{"compound": "CoNiCu₄", "space_group": "R3̄m", "method": "DFT-PBEsol", "density of states within about 0.2 eV of the Fermi level [states/eV per atom]": 1.184, "spin polarisation near the Fermi level [%]": -55.18, "largest spin moment on one atom [μB]": 1.427}
{"compound": "TiVSi₄", "space_group": "F222", "system": "lattice parameters set to TiNbSi₄ values", "method": "LDA (VWN)", "density of states within about 0.2 eV of the Fermi level [states/eV per atom]": 0.349}
{"compound": "WNbS2Se2", "space_group": "P3m1", "system": "+0.8% biaxial strain in the (0001) plane", "method": "PBE+D3(BJ)", "density of states within about 0.2 eV of the Fermi level [states/eV per atom]": 0.473}
{"compound": "TiMoS2Se2", "space_group": "P3m1", "system": "-1.5% uniaxial strain along [1-100], other dimensions held", "method": "vdW-DF-cx", "remark": "doubtful", "density of states within about 0.2 eV of the Fermi level [states/eV per atom]": 0.217}
{"compound": "CdMgO₂", "space_group": "P4/nmm", "method": "LDA (VWN)", "density of states within about 0.2 eV of the Fermi level [states/eV per atom]": 0.119}
{"compound": "FeCo₂Ni", "space_group": "I4/mmm", "method": "DFT-PBE", "density of states within about 0.2 eV of the Fermi level [states/eV per atom]": 0.989, "mean Fermi velocity [10⁵ m/s]": 3.055, "spin polarisation near the Fermi level [%]": -69.00, "largest spin moment on one atom [μB]": 2.602}
{"compound": "γ-TiCu", "space_group": "P4/nmm", "method": "DFT (LDA)", "density of states within about 0.2 eV of the Fermi level [states/eV per atom]": 0.582, "mean Fermi velocity [10⁵ m/s]": 3.961}
{"compound": "TaTiSi₄", "space_group": "Amm2", "method": "DFT (LDA)", "density of states within about 0.2 eV of the Fermi level [states/eV per atom]": 0.418}
{"compound": "Hf₂Ta₃C₅", "space_group": "R3̄m", "system": "uniaxially strained by -1% along [11̄00]", "method": "RPBE", "density of states within about 0.2 eV of the Fermi level [states/eV per atom]": 0.255, "energy relative to the unstrained cell [meV/atom]": 1.918, "uniaxial stress, positive in tension [GPa]": -5.099}
{"compound": "elemental ruthenium", "space_group": "Fm3̄m", "method": "DFT (r2SCAN)", "density of states within about 0.2 eV of the Fermi level [states/eV per atom]": 1.045, "mean Fermi velocity [10⁵ m/s]": 7.054, "shear modulus (Hill average) [GPa]": 191.8, "Young's modulus (Hill average) [GPa]": 482.6, "elastic constant C11 [GPa]": 500.3, "elastic constant C12 [GPa]": 248.9, "expt.": "Ru (P63/mmc): Young's modulus = 411.88 GPa; Ru (hexagonal, P63/mmc): shear modulus = 170 GPa (293 K)"}
{"compound": "SrCaRu₂O₆", "space_group": "I4̄2m", "system": "ε_biax = +1% in the (001) plane", "method": "DFT-PBE", "density of states within about 0.2 eV of the Fermi level [states/eV per atom]": 0.502, "spin polarisation near the Fermi level [%]": -41.80, "largest spin moment on one atom [μB]": 1.319, "energy relative to the unstrained cell [meV/atom]": 2.001, "mean in-plane stress, positive in tension [GPa]": 2.689}
{"compound": "ZrTi3NbN5", "space_group": "I4mm", "system": "+3% biaxial strain in the (001) plane, other dimensions held", "method": "DFT-PBE", "density of states within about 0.2 eV of the Fermi level [states/eV per atom]": 0.482, "energy relative to the unstrained cell [meV/atom]": 36.21, "mean in-plane stress, positive in tension [GPa]": 17.07}
{"compound": "NbWC", "space_group": "P3m1", "method": "DFT-PBE", "density of states within about 0.2 eV of the Fermi level [states/eV per atom]": 0.369, "mean Fermi velocity [10⁵ m/s]": 6.188}
{"compound": "nickel monoboride", "space_group": "Pnma", "method": "SCAN", "density of states within about 0.2 eV of the Fermi level [states/eV per atom]": 0.364}
{"compound": "B1-MoN", "space_group": "Fm-3m", "method": "DFT-PBE", "density of states within about 0.2 eV of the Fermi level [states/eV per atom]": 0.860}
{"compound": "TiHf₂C₂N", "space_group": "I4mm", "method": "DFT-PBE", "density of states within about 0.2 eV of the Fermi level [states/eV per atom]": 0.222}
{"compound": "MnPTe3", "system": "sheet", "method": "DFT-PBEsol", "density of states within about 0.2 eV of the Fermi level [states/eV per atom]": 0.736, "spin polarisation near the Fermi level [%]": -48.35, "largest spin moment on one atom [μB]": 1.839}
{"compound": "PtNiGe₃", "space_group": "P3m1", "method": "DFT (LDA)", "density of states within about 0.2 eV of the Fermi level [states/eV per atom]": 0.482}
{"compound": "CuSbF₂Br₂", "space_group": "P4mm", "method": "PBE+D3(BJ)", "density of states within about 0.2 eV of the Fermi level [states/eV per atom]": 0.116}
{"compound": "tungsten diphosphide", "space_group": "C2/m", "system": "uniaxially strained by -1.6% along [010]", "method": "rev-vdW-DF2", "density of states within about 0.2 eV of the Fermi level [states/eV per atom]": 0.290, "energy relative to the unstrained cell [meV/atom]": 3.272, "uniaxial stress, positive in tension [GPa]": -4.504}
{"compound": "ZrTa₂", "space_group": "I4/mmm", "system": "uniaxially strained by +3% along [001]", "method": "DFT-PBE", "density of states within about 0.2 eV of the Fermi level [states/eV per atom]": 1.293, "energy relative to the unstrained cell [meV/atom]": 6.783, "uniaxial stress, positive in tension [GPa]": 3.468}
{"compound": "Au", "space_group": "Fm-3m", "method": "revTPSS", "density of states within about 0.2 eV of the Fermi level [states/eV per atom]": 0.279, "mean Fermi velocity [10⁵ m/s]": 13.59, "shear modulus (Hill average) [GPa]": 29.94, "Young's modulus (Hill average) [GPa]": 85.00, "elastic constant C11 [GPa]": 197.9, "elastic constant C12 [GPa]": 165.7, "expt.": "shear modulus = 27.6 GPa, Young's modulus = 78 GPa (isotropic), C11 = 186 GPa (fcc, single crystal, 298 K), C12 = 166 GPa (single crystal)"}
{"compound": "TaMoSeTe₃", "system": "nanosheet", "method": "DFT-PBE", "density of states within about 0.2 eV of the Fermi level [states/eV per atom]": 0.633}
{"compound": "PdNi₂", "space_group": "Immm", "system": "uniaxially strained by +1.5% along [001]", "method": "rSCAN", "density of states within about 0.2 eV of the Fermi level [states/eV per atom]": 1.345, "mean Fermi velocity [10⁵ m/s]": 2.690, "spin polarisation near the Fermi level [%]": -79.23, "largest spin moment on one atom [μB]": 0.853}